| compound | space group | case | experimental value | functional | remark | result |
|---|---|---|---|---|---|---|
| GaNi6Fe | P4/mmm | V(Ni)⁰ (next to 4 Ga and 8 Ni), relative to the pure elements, supercell of 32 atoms | - | r2SCAN | - | formation energy 1.32 eV |
| ZnZr5Sb3 | P63/mcm | V(Zr)⁰ (8-fold site), relative to the pure elements, supercell of 36 atoms | - | MACE-MPA-0 (machine-learned potential) | - | formation energy 1.83 eV |
| AuBa3 | R-3m | - | - | LDA | - | density of states within about 0.2 eV of the Fermi energy 0.994 states/eV per atom; avg. Fermi velocity vF 2.912 10⁵ m/s; stiffness matrix element C11 23.66 GPa; stiffness matrix element C12 9.63 GPa; stiffness matrix element C13 12.40 GPa; stiffness matrix element C33 33.57 GPa |
| NbTaSi2P2 | P4mm | C(P) (next to 4 Nb, 4 P and 1 Ta), substitution level 1/16 | - | PBEsol | - | ΔE_sub 3.41 eV |
| PdLa | P21/m | - | - | HSE06 | - | cell volume per atom 25.8 A^3/atom |
| Ni4PdSc5 | P4/mmm | Pd(Sc)⁰ (site 1 of 3), 40-atom host supercell | - | r2SCAN | - | mean radial shift ⟨Δr⟩ of the defect's first neighbours (negative if inward) 0.038 Å; greatest distance moved by any host atom 0.264 Å |
| PtPdAgGa | P4mm | Zn substituting for Pt, 25% Zn | - | LDA | - | density of states within about 0.4 eV of the Fermi energy 0.315 states/eV per atom |
| Sc2Ga3InN6 | R3 | - | - | PBEsol | - | cell volume per atom 13.0 A^3/atom |
| CuV3 (010) surface | Cmmm | 5.8 Å slab | - | HSE06 | - | electron work function 4.48 eV |
| Zr4CoPt | I422 | (100) surface, 13.0 Å film | - | LDA | doubtful: it includes the strain energy of another functional's geometry | surface energy per unit area 2.26 J/m2 |
| SnCu3 | I4/mmm | - | SnCu3 (Cmcm): volume = 14.29 Å³/atom (293 K, diffraction) | PBEsol | - | cell volume per atom 13.8 A^3/atom |
| ilmenite-type ZnGeO3 | R-3 | (10-11) surface, 4.1 Å film | - | HSEsol | - | calculated Eg 3.87 eV |
| CdCa2I6 | P-31m | - | - | rVV10 | - | directional harmonic mean hole mass ⟨1/mh*⟩⁻¹ 0.582 mₑ; shear modulus (VRH average) 8.17 GPa; isotropic Young's modulus in the Voigt–Reuss–Hill (VRH) scheme 21.15 GPa; stiffness matrix element C11 34.16 GPa; stiffness matrix element C12 11.66 GPa |
| Ge5Si (010) surface | P21/m | 6.0 Å layer with hydrogen surface passivation | - | LDA | - | electron affinity χ 3.50 eV |
| Al2CoHf (001) surface | Cmcm | 16.5 Å slab | - | HISS | doubtful: it includes the strain energy of another functional's geometry | surface energy per unit area 2.32 J/m2 |
| AlCo8WNb2 | R3m | Re(W), substitution level 1/4 | - | r2SCAN | - | density of states within about 0.4 eV of the Fermi energy 0.956 states/eV per atom; spin polarization near the Fermi level -36.25 %; M_tot per cell 52.85 Bohr magnetons; largest on-site spin moment 1.771 Bohr magnetons |
| Al2NiPd3Zr2 (11-20) surface | P3m1 | 8.4 Å slab | - | MACE-MPA-0 (machine-learned potential) | - | surface energy per unit area 1.62 J/m2 |
| NiMg6O8 | Fm-3m | V(O)⁰ (6-fold site), 60-atom host supercell | - | r2SCAN | - | calculated widest DOS gap near the Fermi level EF 1.508 eV; calculated energy of the lowest unoccupied state relative to the highest occupied state 0.000 eV |
| ZnNi2V (110) surface | P4/mmm | 3.6 Å slab | - | HISS | - | electron work function 4.40 eV |
| Pt2HfO6 | P-31m | - | - | SevenNet-0 (machine-learned potential) | - | compression modulus 197 GPa |
| Cu4Ag2Ni (11-20) surface | R3m | 4.0 Å slab | - | HSEsol | - | net spin moment 0.12 μ_B/atom |
| CuAg | R-3m | - | - | LDA | doubtful: it includes the strain energy of another functional's geometry | E_form 0.14 eV/atom |
| ZnHg2Cd3Se6 | Pm | As(Se) (site 5 of 6), substitution level 1/12 | - | HSE06 | doubtful: the run may have ended in a false, metastable or unconverged electronic or spin state | calculated widest DOS gap near the Fermi level EF 0.654 eV; calculated energy of the lowest unoccupied state relative to the highest occupied state 0.000 eV; M_tot per cell 0.000 Bohr magnetons; largest on-site spin moment 0.000 Bohr magnetons |
| PdSe6I2 | P-1 | - | - | r2SCAN+D3(BJ)-ATM | - | directional harmonic mean hole mass ⟨1/mh*⟩⁻¹ 1.108 mₑ |